Computed values

Crystal & Space group & System & Method & Remark & Result & experiment \\
\hline
Nb5 Ta1 W1 & #8 & - & PET-OMAD-S (machine-learned potential) & - & compression modulus 166 GPa & - \\
EuCrO4 & I41/amd & (110) surface, 10.3 Å film & DFT-PBEsol & - & theoretical electronic band gap 0.0 eV & - \\
ThCr2Si2-type RbCo$_{2}$Se$_{2}$ & - & - & PET-OMat-S (machine-learned potential) & doubtful: it relaxed to a cell whose proportions differ from the given one's by over 8% & enthalpy of formation -0.5 eV/atom & - \\
Au1 Sb1 Sn2 & #160 & - & DFT-r2SCAN & - & DOS within ~0.2 eV of E$_{F}$ 0.477 states/eV per atom; average band velocity magnitude at E$_{F}$ 8.865 10⁵ m/s & - \\
TiRu2Si & Fm-3m & (110) surface, 10.5 Å film & DFT-HSE06 & - & theoretical electronic band gap 0.0 eV & bulk TiRu2Si (Fm-3m): band gap 0.24 eV (polycrystal) \\
Sc4Hf4Bi3As & I4mm & - & DFT-r2SCAN & - & enthalpy of formation -0.6 eV/atom & - \\
EuCdPb & P63mc & (11-20) surface, 7.5 Å film & DFT-PBEsol & - & γ$_{surf}$ 0.8 J/m2 & - \\
K2Li2TiS4 & P1 & - & DFT-r2SCAN & - & enthalpy of formation -1.5 eV/atom & - \\